Formula  Symmetry  System  experimental value  Method  Remark  Volume [Å³/atom]
GeSi7  P-4m2  -  -  r2SCAN meta-GGA  -  20.4
tetraarsenic triselenide  R-3m  at 1.5 GPa  -  DFT-LDA  -  20.7
Ba2LaSbO6  Fm-3m  -  -  SCAN+rVV10  -  16.1
HfRuIrAl  F-43m  under uniaxial strain of -1% in the [111] direction  -  r2SCAN meta-GGA  -  15.1
TaMoW2  P2/m  -  -  DFT (PBEsol)  -  16.0
TaTi4Al5  P4/mmm  -  -  r2SCAN meta-GGA  -  16.2
Zn5S4Te  R3m  at 4.5 GPa  -  DFT (PBEsol)  -  19.7
trigonal barium silicide  -  ε_biax = -2.25% in the (11-20) plane  unstrained BaSi2 (P-3m1): volume = 25.20 Å³/atom (diffraction)  r2SCAN meta-GGA  -  24.7
tantalum(V) oxide  Cmmm  ε_biax = +3.6% in the (100) plane  unstrained Ta2O5 (Pmmm): volume = 12.73 Å³/atom (diffraction)  HSE06 hybrid DFT  -  14.4
Rb2Ca2AsSb  P4mm  -  -  DFT-LDA  -  35.4
In3GaS4  Cmcm  -  -  DFT-LDA  doubtful: it relaxed to a cell whose proportions differ from the given one's by over 8%  23.0
Zn2ZrO4  Imma  -  -  DFT (PBEsol)  -  11.7